First-principles data

According to HSE, ZnHfN₂ (zinc hafnium nitride) in R-3m, No. 166 has a theoretical E_gap of 2.60 eV.
At the r²SCAN level, EuB₂O₃F₂ in P-3, No. 147 shows a mass per unit volume of 4.89 g/cc, an energy relative to competing phases of 81 meV/atom and an energy of cohesion of 6.19 eV/atom.
At the r2SCAN+rVV10 level, chromium sulfide chloride (CrSCl) in I4₁md, No. 109 shows a magnetic moment of 1.00 Bohr magnetons per atom.
At the PBEsol against the same mixture level, NaBiGe2O6 in R3 (compare: mixture) shows a formation energy with respect to competing phases (PBEsol) of 101 meV/atom.
At the r2SCAN+rVV10 level, Na₂TlSbTe₄ in I-42m, No. 121 shows a modulus of elasticity in shear of 7.6 GPa and a modulus of elasticity of 20.3 GPa.
According to r2SCAN+U+V, KMo₂F₇ (potassium molybdenum fluoride) in Fm-3m, No. 225 (element: Mo) has an average U value from linear response theory with r²SCAN of 4.12 eV and an average intersite interaction V with the ligands from r2SCAN linear-response theory of 1.39 eV.
At the HSE level, KTeF7 in Cmcm shows a theoretical E_gap of 5.47 eV.
At the GGA-PBE level, the Pt-Ga compound Pt₁₃Ga₅ in C2/m, No. 12 shows a magnetic moment of 0.00 Bohr magnetons per atom.
At the r²SCAN level, Pd₂RhTe₂ (palladium rhodium telluride) in Cmcm, No. 63 (no spin) shows a mass per unit volume of 9.82 g/cc, an energy of cohesion of 3.92 eV/atom and a N(E_F) of 0.614 per eV per atom.
At the PBEsol+DMFT at 600 K level, ferric oxide (Fe₂O₃) in C2/m, No. 12 (double counting: following, kelvin: 600) shows a proportion of states on the magnetic ions at the poorer edge of the DMFT band gap, defined as 0 if the gap is absent or set by a broad band of 45 %.
At the r²SCAN level, LiLaMn₅Ge₄ (lithium lanthanum manganese germanide) in Cmmm, No. 65 (remark: the magnetic order is undecided) shows a magnetic moment of 0.00 Bohr magnetons per atom.
According to the Hubbard-I limit (on PBEsol, with multiplets scaled to measurement), YbCoC2 in Amm2 has a valence state of the f-block ion (Hubbard-I limit) of 3 and a Hubbard-I charge-transfer energy Δ_CT (filled bands → f shell) of 1.0 eV.